compound  symmetry  system  method  remark  result  measured
Fe  Fm-3m  -  SevenNet-l3i5 (machine-learned potential)  -  bulk modulus 123 GPa  Fe (α, Im-3m): bulk modulus = 170 GPa
ordered W$_{0.75}$Mo$_{0.25}$O$_{3}$  P4  -3% biaxial strain in the (001) plane  HSE06@PBE  -  calculated direct band gap 2.654 eV  -
MoSSe  P-6m2  +1% biaxial strain in the (0001) plane  vdW-DF-C09  -  mean atomic volume 19.1 Å3/atom  -
In$_{2}$GaYN$_{4}$  Pm  at 1.5 GPa  DFT (PBEsol)  -  effective mass of electrons 0.12 m0  -
orthorhombic TiPd martensite  -  +3% uniaxial strain along [010]  PET-MAD-S 1.6 (machine-learned potential)  -  mean atomic volume 15.6 Å3/atom  unstrained TiPd (Pm-3m): volume = 16.08 Å³/atom (diffraction)
ordered In$_{0.5}$Ga$_{0.5}$P$_{0.5}$Sb$_{0.5}$  R3m  -  PW91  -  lowest optical phonon frequency at Γ (imaginary shown as negative) 48.90 cm⁻¹  -
trigonal Te  P3$_{1}$21  -  revPBE  doubtful: it relaxed to a cell whose proportions differ from the given one's by over 8%  hole effective mass (harmonic mean over directions) 0.256 m0; modulus of rigidity (Hill average) 8.97 GPa; aggregate Young's modulus Y (VRH) 20.84 GPa; C11 12.69 GPa; C12 2.03 GPa  hole mass = 0.19 m_e (density-of-states), shear modulus = 16.7 GPa (polycrystal, 298 K), Young's modulus = 41 GPa, C11 = 32.57 GPa (single crystal), C12 = 8.6 GPa (trigonal, single crystal)
BaPb$_{2}$As$_{2}$O$_{8}$  P1  -2% biaxial strain in the (010) plane  SevenNet-l3i5 (machine-learned potential)  -  mean atomic volume 16.1 Å3/atom  -
RbBe$_{2}$BO$_{3}$F$_{2}$  R32  -1.2% biaxial strain in the (0001) plane  DFT (PBEsol)  -  effective mass of electrons 0.54 m0  -
TaNbN  P3m1  +0.5% uniaxial strain along [0001]  PET-OMAD-S (machine-learned potential)  -  mean atomic volume 13.2 Å3/atom  -
KScTi2O6  P4/mmm  -  MACE-MPA-0 (machine-learned potential)  -  mean atomic volume 11.6 Å3/atom  -
B2 NiAl  -  +1.5% biaxial strain in the (001) plane  EAM (force field)  without LO-TO splitting  maximum zone-center phonon frequency (no LO-TO splitting) 320 cm⁻¹  -
In7NP6  Imm2  +3.6% shear strain between [010] and [001]  PET-MAD-S 1.6+D3(BJ) (machine-learned potential)  -  strain energy per atom 4.700 meV/atom; shear stress 1.726 GPa  -
rock-salt NbC  Fm-3m  -3% biaxial strain in the (111) plane  MEAM (force field)  without LO-TO splitting  maximum zone-center phonon frequency (no LO-TO splitting) 546 cm⁻¹  unstrained NbC (Fm-3m): zone-centre TO phonon = 17 THz (zone-centre optical mode, TO and LO not distinguished)
GaSe  -  sheet  PBE+D3  -  hole effective mass (harmonic mean over directions) 0.450 m0  -
Ba2MnReSb4  I-4m2  +1.5% uniaxial strain along [110]  SevenNet-0 (machine-learned potential)  -  strain energy per atom 1.097 meV/atom; uniaxial stress (tension positive) 0.776 GPa  -
YAlO$_{3}$  R-3c  +0.5% biaxial strain in the (0001) plane  PBE0@PBE  -  calculated electronic band gap 7.74 eV  -
ZrTi2GeO8  P2  -1.5% uniaxial strain along [010]  rigid-ion Morse (force field)  -  strain energy per atom 1.957 meV/atom; uniaxial stress (tension positive) -3.540 GPa  -
montroydite (HgO)  -  +2.25% shear strain between [001] and [100]  PBEsol+D3(BJ)  doubtful  effective mass of electrons 1.31 m0  -
cubic perovskite MgTiO$_{3}$  -  -  DFT (PBEsol)  -  bulk modulus 194 GPa  MgTiO3 (R-3): bulk modulus = 161 GPa (single crystal, high-pressure single-crystal X-ray diffraction)
ordered CaCd$_{0.5}$Zn$_{0.5}$Se$_{2}$  P4/mmm  -  SevenNet-l3i5 (machine-learned potential)  -  mean atomic volume 24.4 Å3/atom  -
InSbTe$_{2}$Se  -  2D slab, on the lattice of BiSbTe2Se  HSE06 hybrid DFT  doubtful  E$_{vac}$ − E$_{CBM}$ 5.01 eV  -
LaPdIn  P-62m  -  DFT (PBE)  -  bulk modulus 73 GPa  -
SnPt2Se6  P-3m1  -  DFT-LDA  doubtful: it includes the strain energy of another functional's geometry  E$_{form}$ -0.37 eV atom⁻¹  -
W2SSe3  -  sheet, +3% uniaxial strain in its plane, at right angles to a shortest lattice vector  SCAN  doubtful  E$_{vac}$ − E$_{CBM}$ 3.82 eV  -
SrLaGaO$_{4}$  I4mm  -  DFT (PBE)  -  E$_{form}$ -2.79 eV atom⁻¹  -
Ti2CrN3  C2/c  -  PW91  doubtful: it includes the strain energy of another functional's geometry  E$_{form}$ -1.32 eV atom⁻¹  -
Pb2HfTiO6  I4/m  -  DFT (PBEsol)  -  crystallographic density D$_{x}$ 9.532 g/cm3; average nearest-neighbor distance ⟨d$_{NN}$⟩ 2.110 angstrom; unit cell dimension a 5.638 angstrom; c lattice constant 8.076 angstrom; average Pb-site bond length (12 nearest neighbors) 2.837 angstrom  -
ordered Sn$_{0.375}$Ge$_{0.625}$  Pm  at 1 GPa  vdW-DF-cx  -  DOS within ~0.4 eV of E$_{F}$ 0.079 states/eV per atom  -
RuNiSi$_{4}$  R-3m  at 3 GPa  AM05  -  mean atomic volume 13.6 Å3/atom  -
AuAlSe$_{2}$  Pmn2$_{1}$  +2.4% uniaxial strain along [100], other dimensions held  PBE0@PBE  -  calculated direct band gap 1.787 eV  -
ordered Ba$_{0.5}$Sr$_{0.5}$TiO$_{3}$  P4/mmm  +3% uniaxial strain along [001]  DFT (PBEsol)  -  effective mass of electrons 0.56 m0  -